DFT results

formula & symmetry & system & measured & method & remark & result \\
\hline
lithium niobate-type MgTiO$_3$ & - & - & MgTiO3 (R-3): volume = 10.25 Å³/atom (diffraction) & HSE06 hybrid DFT & - & mean atomic volume 10.1 A^3/atom \\
TiCoSi & P$\bar{6}$2m, no. 189 & Ti-site vanadium, 1/9 substitution & - & r2SCAN meta-GGA & - & average DOS within approximately ±0.4 eV of the Fermi level 0.594 states/eV per atom; spin polarization near E$_F$ 6.02 %; total spin moment per cell 4.234 Bohr magnetons; maximum local spin moment 1.253 Bohr magnetons \\
CrRh$_2$ & - & (010) slab, ~14 Å thick ({10-10} of the parent hexagonal lattice), outermost Rh replaced by Ir & - & WC & - & electron work function 5.55 eV \\
LiBaSb & P4/nmm, no. 129 & - & LiBaSb (P63/mmc): volume = 31.22 Å³/atom (293 K, diffraction) & r2SCAN meta-GGA & - & mean atomic volume 31.2 A^3/atom \\
FeRhPd & P4/nmm & (110) surface, 5.7 Å film & - & HSE06 hybrid DFT & doubtful: it includes the strain energy of another functional's geometry & E$_{surf}$ 1.82 J/m² \\
FrHClBr & Pm, no. 6 & - & - & PBE0-1/3 & - & calculated width of the largest electronic gap close to E$_F$ 6.752 eV; calculated E$_{gap}$ (HOMO-LUMO) 6.752 eV \\
MnBr2 & P63mc & - & - & rev-vdW-DF2 & - & net magnetization 1.67 μB per atom \\
NaBeP (11$\bar{2}$0) & P$\bar{6}$m2, no. 187 & 9.1-Å-thick slab & - & HSE06 hybrid DFT & - & avg. NN distance r$_{NN}$ 2.287 Å; film thickness (nucleus to nucleus) 7.859 Å; minimum atomic pair distance r$_{min}$ 1.944 Å \\